First-principles data

tetragonal Al8LaNi4 in I4/mmm was studied in DFT-PBE, where its lattice parameter a equals 8.714 Å and its c-axis length equals 5.113 Å.

In the lab, MnTe (NiAs type, P63/mmc) at ambient pressure shows an ordered moment of 5 μB (for Mn). tetragonal MnTe in I-4m2 (at 1.5 GPa) was studied in DFT (r2SCAN), where its maximum site-projected spin moment equals 4.237 Bohr magnetons.

GeBi2Se2Te2 in Imm2 was studied in rev-vdW-DF2, where its enthalpy of formation equals -0.12 eV atom⁻¹.

In experiments on Cd0.25Zn0.75S (alloy, P63mc), the band gap is 3.2 eV (film, optical absorption). Within DFT (r2SCAN), trigonal ordered Cd0.25Zn0.75S in P3m1 (under uniaxial strain of -1.2% in the [1-100] direction) is found to have a calculated E_g^dir of 2.048 eV.

Ru2Co4InAl in R-3m (on the lattice of Fe2Co4InAl) was studied in WC, where its total magnetic moment per atom equals 1.03 Bohr magnetons per atom.

Rb2PtI6 in Fm-3m (+3% biaxial strain in the (001) plane, other dimensions held) was studied in DFT-PBEsol (remark: without LO-TO splitting), where its highest Γ-point phonon frequency equals 182 cm⁻¹.

Experimentally, GeRu (B20 cubic, P213) at ambient pressure has a band gap of 0.15 eV (ceramic, electrical resistivity). Within PBE0@PBE, B20 GeRu in P213 (at 3 GPa) (remark: doubtful: the step to a band edge, which was taken from another method's bands, may not hold here) is found to have a calculated E_gap of 0.77 eV.

Within DFT-PBE, cubic AuCd in Pm-3m (lattice fixed to that of AuZn) is found to have an avg. NN distance r_NN of 2.755 Å and a ⟨d_NN⟩ (Cd site, 8-fold coordination) of 2.755 Å.